DFT results

trigonal HgZn3S4 (P3m1), -1% (0001) biaxial strain by GW (G₀W₀@r²SCAN) -> calculated band gap 1.89 eV
rhombohedral CoRhCl6 (R-3), under 3 GPa pressure by r²SCAN -> change in volume -5.549 %
Ta2CrFeRu2 (C2/m), +1.5% uniaxial strain along [100] by MS-B86bl (remark: doubtful) -> density of states within about 0.2 eV of the Fermi level 1.016 states/eV per atom, spin polarisation near the Fermi level -12.91 %, largest spin moment on one atom 2.151 μB
orthorhombic ytterbium(II) iodide (Pnnm) by HSE (remark: doubtful: two programs disagree under PBEsol; 4f levels left out) -> calculated band gap 4.65 eV
orthorhombic CuAu3Ag2In4Sn2 (Amm2) by r²SCAN -> volume 22.4 Å³ per atom
Na3RuF7 (Cm) by revPBE0 -> magnetic moment 0.18 μB per atom
MgCu2GeTe4 (Fmm2) by HSE -> calculated band gap 0.88 eV
CdZn2SeTe2 (P3m1) by TPSSh -> calculated smallest direct gap 0.918 eV
C7H7NO2S4 (P21/c), at 3 GPa by DD-RSH-CAM -> calculated smallest direct gap 3.007 eV
triclinic C20H20AsF6O4S12 (P-1), under 3 GPa pressure by rVV10 -> volume 10.4 Å³ per atom; vs experiment: C20H20AsF6O4S12 (P-1) at ambient pressure: volume 12.47 Å³/atom (293 K, diffraction)
tetragonal Ca3V2O7 (I4/mmm) by r²SCAN -> density of states within about 0.4 eV of the Fermi level 0.327 states/eV per atom, spin polarisation near the Fermi level 86.54 %, largest spin moment on one atom 0.976 μB
trigonal LaCuCdAs2 (P3m1) by r²SCAN0 -> volume 23.1 Å³ per atom
In4GaAs5 (I-4) by r²SCAN (remark: doubtful: the gap is so narrow that the bands may be inverted) -> electron effective mass 0.01 electron masses
CdSnO3 (Pnma) by r²SCAN -> formation energy -1.66 eV per atom
hexagonal Fe6BP2 (P-62m), FM state by AM05 -> density of states within about 0.2 eV of the Fermi level 0.764 states/eV per atom, spin polarisation near the Fermi level -74.15 %, largest spin moment on one atom 2.156 μB
Ba2WCuO6 (I4/mmm), +2% biaxial strain in the (001) plane, other dimensions held by BEEF-vdW -> density of states within about 0.2 eV of the Fermi level 0.152 states/eV per atom, spin polarisation near the Fermi level -48.48 %, largest spin moment on one atom 0.605 μB
tetragonal Ni3In (I4/mmm) by r²SCAN -> elastic Debye temperature 342.6 K; vs experiment: Ni3In (P63/mmc): Debye temperature 297 K (single crystal, calorimetric, low-temperature specific heat)
monoclinic InAl2AsSb2 (Cm) by HSE -> calculated band gap 1.19 eV
rhombohedral InGa6N4As3 (R3m), +1% (0001) biaxial strain by GGA-PBEsol -> volume 16.7 Å³ per atom
tetragonal CrPt2Al (P4/mmm), lattice parameters set to CrPt2Ga values by r²SCAN -> mean distance to the nearest neighbour 2.726 Å, mean distance from the Al site to its 12 nearest neighbours 2.757 Å
trigonal Mg6S2SeTe3 (P3m1) by mTASK -> electron effective mass 0.32 electron masses
Ge3Si3N8 (R3) by HSE -> calculated band gap 4.66 eV
rhombohedral HfTa3O6 (R-3) by r²SCAN -> hole mass (harmonic mean over directions) 3.039 m_e
cubic lanthanum diphosphide (Fm-3m) by HSEsol -> density of states within about 0.2 eV of the Fermi level 0.801 states/eV per atom, mean Fermi velocity 6.827 10⁵ m/s
rhombohedral Ga3AlBN5 (R3m) by GGA-PBEsol -> electron effective mass 0.26 electron masses
trigonal NaMgYI6 (P312) by SevenNet-l3i5+D3(BJ) (machine-learned potential) -> bulk modulus 21 GPa
trigonal W3TaS2Se4Te2 (P3m1), ordered, space group P3m1, 8% unlike pairs by rev-vdW-DF2 -> density of states within about 0.4 eV of the Fermi level 0.212 states/eV per atom, energy relative to the P3m1 order with 0% unlike pairs -4.648 meV/atom
NaLi2LuP2 (P-3m1) by GGA-PBEsol -> calculated smallest direct gap 1.416 eV
hexagonal MnNiSi (P63/mmc), under 6 GPa pressure by HISS -> density of states within about 0.2 eV of the Fermi level 0.218 states/eV per atom, spin polarisation near the Fermi level -15.20 %, largest spin moment on one atom 4.105 μB
Ag3BiSe4 (P-43m) by SG4 (remark: without LO-TO splitting) -> highest zone-center phonon 174 cm⁻¹
tetragonal CoPt5Zn4 (P4/mmm), +0.5% (001) biaxial strain by r²SCAN+rVV10 -> density of states within about 0.2 eV of the Fermi level 0.322 states/eV per atom, spin polarisation near the Fermi level -30.67 %, largest spin moment on one atom 2.248 μB
Nb2Re2S5Te3 (P3m1), +2% biaxial strain in the (0001) plane by r²SCAN+D3(BJ) -> strain normal to the (0001) plane -1.245 %